crystal, space group, system, functional, remark, calculated E_gap [eV], experiment
o-MAX AlMo2TiC2, -, -, HSE06, -, 0.0, -
Ta2Hf3Se9Te, "P3m1, No. 156", -, HSE06, -, 0.0, -
scheelite-type barium tungstate, -, -, r2SCANh, -, 6.1, -
Ni3MnFe, "Imm2, No. 44", -, HSE06, -, 0.0, -
SrCF, C2/m, -1.5% biaxial strain in the (001) plane, WC, -, 3.4, -
SnRh6Hf, "P4/mmm, No. 123", -, HSE06, -, 0.0, -
RhMnHfGe, "F-43m, No. 216", -, BEEF-vdW, doubtful: the gap is so narrow that the bands may be crossed or inverted, 0.1, -
GaCd2CuS4, "I-42m, No. 121", -, HSE06, -, 1.9, -
CoBa3C4, "C2/m, No. 12", -, HSEsol, -, 0.0, -
carbon disulfide, "P42/mnm, No. 136", -, HISS, -, 4.4, -
Ni3CoBa2P8, "P-4m2, No. 115", -, PBEsol+DMFT, -, 0.0, -
AgLi2AsSeS3, "Cm, No. 8", -, AM05, -, 1.4, -
Ru2MnMg, "R-3m, No. 166", -, r²SCAN, -, 0.0, -
CsTcF6, R-3m, -, optPBE-vdW, -, 0.0, -
ordered W0.5Mo0.5Te2, "Cmm2, No. 35", -, rev-vdW-DF2, -, 0.9, -
L21 SnCo2Ti, -, "(110) biaxial strain, ε = +3%", rSCAN, -, 0.0, -
Bi2Si3O9, "P63/m, No. 176", "(10-10) biaxial strain, ε = +0.75%", r²SCAN, -, 4.2, -
Ti8Si2C3N, "Cm, No. 8", [001]–[010] shear strain: +4.5%, HSEsol, -, 0.0, -
ordered InAs0.875Sb0.125, "R3, No. 146", "uniaxial strain ∥ [11-20]: +3%, transverse dimensions constant", GGA-PBEsol, -, 0.0, -
ordered CsZnSb0.5P0.5, "P-6m2, No. 187", "P-6m2 ordering, 0% unlike pairs", HSE06, -, 0.4, -
magnesium tantalate, "Cmmm, No. 65", -, HSE06, -, 4.0, MgTa2O6 (P42/mnm): band gap 4.28 eV (absorption edge in optical transmission)
Bi2AgPd9, "P4/mmm, No. 123", pressurized to 6 GPa, HSE06, -, 0.0, -
ordered Nb2WSi1.5Ge0.5, "Imma, No. 74", -, r2SCAN+SOC, -, 0.0, -
Au3Zr, "Pmmn, No. 59", -, HSE06, -, 0.0, -